1. KNbF6 (P42/mcm): PBE cell volume per atom 18.1 A^3/atom; vs experiment: KNbF6 (P-4c2): volume 16.85 Å³/atom (diffraction)
2. Cs2MnPdF6 (Fm-3m): r2SCAN cell volume per atom 16.6 A^3/atom
3. Ru$_{3}$Cr (P6$_{3}$/mmc): r2SCAN cell volume per atom 13.4 A^3/atom
4. V$_{3}$CrO$_{5}$F (P1): r2SCAN+rVV10 cell volume per atom 10.2 A^3/atom
5. Ga$_{2}$Ni$_{3}$LiO$_{8}$ (R-3m): r2SCAN cell volume per atom 9.4 A^3/atom
6. Cs3Sb2Te3 (P-1), no spin: r2SCAN+rVV10 cell volume per atom 46.4 A^3/atom
7. NiSrF$_{6}$ (R-3m): r2SCAN+rVV10 cell volume per atom 11.8 A^3/atom; vs experiment: volume 12.02 Å³/atom (diffraction)
8. NiCsF$_{4}$ (P-62m): r2SCAN+U cell volume per atom 16.4 A^3/atom
9. RhMnHf$_{2}$ (Fm-3m): PBE cell volume per atom 16.6 A^3/atom
10. Y12Ni7 (Im-3): r2SCAN cell volume per atom 23.4 A^3/atom
11. TaNiSr$_{2}$O$_{6}$ (Fm-3m): r2SCAN+U cell volume per atom 12.1 A^3/atom
12. V$_{3}$MgO$_{4}$ (Pmmm): r2SCAN+U cell volume per atom 9.9 A^3/atom
13. Co$_{2}$ZnF$_{6}$ (Immm): r2SCAN+rVV10 cell volume per atom 10.1 A^3/atom
14. B$_{2}$SeS$_{2}$ (P1): r2SCAN+rVV10 cell volume per atom 22.0 A^3/atom
15. CuFeO$_{3}$H$_{2}$F (P2$_{1}$): r2SCAN+rVV10 cell volume per atom 8.6 A^3/atom
16. CsBiF6 (R-3): PBE cell volume per atom 21.4 A^3/atom; vs experiment: volume 18.78 Å³/atom (diffraction)
17. Ba2Bi2O7 (Imma): r2SCAN cell volume per atom 16.4 A^3/atom
18. TiZrO$_{4}$ (I4$_{1}$/amd): HSE06 cell volume per atom 12.2 A^3/atom
19. AlPt$_{2}$Y (R-3m): r2SCAN cell volume per atom 19.1 A^3/atom
20. NbLu$_{2}$NaO$_{6}$ (P2$_{1}$): HSE06 cell volume per atom 12.4 A^3/atom
21. K5Co2Fe3O10 (P4): r2SCAN+U cell volume per atom 14.7 A^3/atom
22. Cu$_{2}$MgLa (P6$_{3}$/mmc): PBE cell volume per atom 21.1 A^3/atom
23. Zn$_{4}$CsSbO$_{7}$ (P6$_{3}$mc): r2SCAN+rVV10 cell volume per atom 12.7 A^3/atom
24. BiB$_{3}$S$_{6}$ (R3): HSE06+D3 cell volume per atom 21.0 A^3/atom
25. Bi-IV (Cmce): r2SCAN+rVV10 cell volume per atom 31.7 A^3/atom; vs experiment: Bi (R-3m): volume 35.39 Å³/atom (diffraction)
26. K3BiS4 (I-43m): PBE cell volume per atom 30.8 A^3/atom
27. LiGe (P42/mmc): r2SCAN cell volume per atom 15.6 A^3/atom; vs experiment: LiGe (I41/a): volume 17.23 Å³/atom (293 K, diffraction)
28. Mg2AuP2 (R-3m): r2SCAN cell volume per atom 21.4 A^3/atom
29. La$_{2}$Tl$_{3}$Br$_{15}$ (R32): r2SCAN+rVV10 cell volume per atom 61.5 A^3/atom
30. SnPbCs$_{2}$I$_{6}$ (Fm-3m): r2SCAN cell volume per atom 49.6 A^3/atom
31. Tl$_{3}$ScLu$_{2}$ (Cmmm): r2SCAN cell volume per atom 24.4 A^3/atom
32. OsRu$_{3}$Sc$_{2}$ (P6$_{3}$/mmc): r2SCAN cell volume per atom 16.2 A^3/atom